Cu2AgSn2 in P-3m1 was studied in DFT (PBEsol), where its calculated band gap equals 0.0 eV.
La3ZnN in P4/mmm was studied in HSE03, where its calculated band gap equals 0.0 eV.
AuCu3-type YTl3 in Pm-3m was studied in HSEsol, where its calculated band gap equals 0.0 eV. In experiments on it, the band gap is 0 eV (L1_2, a metal, no gap).
Within DFT (r2SCAN), VMoSi4 in C2/m (using the TaMoSi4 cell parameters) is found to have a calculated band gap of 0.0 eV.
VMoP2 in P-3m1 was studied in PBEsol+DMFT, where its calculated band gap equals 0.0 eV.
Ba2CaAl2As4 in C2/m was studied in HLE17, where its calculated band gap equals 0.8 eV.
SnGe2Si5 in Pmm2 was studied in hybrid DFT (HSE06), where its calculated band gap equals 0.8 eV.
Rh5Ni in P4/mmm (at a pressure of 4 GPa) was studied in r²SCAN+rVV10, where its calculated band gap equals 0.0 eV.
Within hybrid DFT (HSE06), AlScZr2 in Pmm2 is found to have a calculated band gap of 0.0 eV.
tetragonal lanthanum vanadate was studied in OFR2, where its calculated band gap equals 3.1 eV. Measurements on LaVO4 (monoclinic monazite, P21/c) find a band gap of 3.5 eV (powder).
Cu2SiS2Te in Imm2 (at a pressure of 12 GPa) was studied in hybrid DFT (HSE06), where its calculated band gap equals 1.6 eV.
GaAl2P3 in P3m1 (at 1.5 GPa) was studied in HSEsol, where its calculated band gap equals 2.1 eV.
wolframite-type magnesium tungstate in P2/c was studied in hybrid DFT (HSE06), where its calculated band gap equals 4.9 eV. When it is measured, the band gap is 4.06 eV (wolframite, monoclinic).
Within hybrid DFT (HSE06), LaPtAsO in P4/nmm is found to have a calculated band gap of 0.0 eV.
CsRbGe2F6 in Pm was studied in PBE0-1/3+SOC, where its calculated band gap equals 6.3 eV.
Within rSCAN, WSn2 in I4/mcm is found to have a calculated band gap of 0.0 eV.
Within DFT (PBEsol), K2CuBi in Cmcm is found to have a calculated band gap of 0.8 eV.
AuSn2 in Pnnm (ε_biax = +3% in the (010) plane) was studied in TPSS, where its calculated band gap equals 0.0 eV. Measurements on unstrained AuSn2 (Pbca) find a band gap of 0 eV (a metal, no gap).
Within hybrid DFT (HSE06), In2Ga3AlN6 in P3m1 is found to have a calculated band gap of 1.8 eV.
InAsS4 in I-4 (using the InPS4 cell parameters) was studied in vdW-DF-cx, where its calculated band gap equals 1.8 eV.
MnIr3 in Pm-3m was studied in hybrid DFT (HSE06), where its calculated band gap equals 0.0 eV.
Within GW (G0W0@r²SCAN), Cd3HgSSe3 in Amm2 is found to have a calculated band gap of 0.9 eV.
Within B1WC, In2AlGaSe6 in P1 is found to have a calculated band gap of 1.9 eV.
Within hybrid DFT (HSE06), AuAgCl6 in P312 (+3.38% [0001]/[1-100] shear strain) is found to have a calculated band gap of 0.8 eV.
O1-nickel dioxide was studied in optB88-vdW, where its calculated band gap equals 0.7 eV.
Within DFT (r2SCAN), CGe2 in I4_1/amd is found to have a calculated band gap of 0.0 eV.
Within PBE0, wurtzite AlN in P63mc (-2.25% biaxial strain in the (11-20) plane) is found to have a calculated band gap of 6.5 eV. In the lab, unstrained AlN (P63mc) shows a band gap of 6.02 eV (298 K, direct).
La2P in Pnnm was studied in DFT (PBEsol), where its calculated band gap equals 0.0 eV.
YAgO in P4/nmm (on the lattice of LaAgO) was studied in DFT (r2SCAN), where its calculated band gap equals 0.0 eV.
Al3BSb4 in Amm2 was studied in hybrid DFT (HSE06), where its calculated band gap equals 0.4 eV.
K2TeBr4I2 in I4/m ((001) plane strained biaxially by +3%, remaining dimensions unchanged) was studied in hybrid DFT (HSE06), where its calculated band gap equals 2.4 eV.
Within PBEsol+D3(BJ), AlBNP in Pmc2_1 (ε_biax = +3% in the (001) plane) is found to have a calculated band gap of 0.4 eV.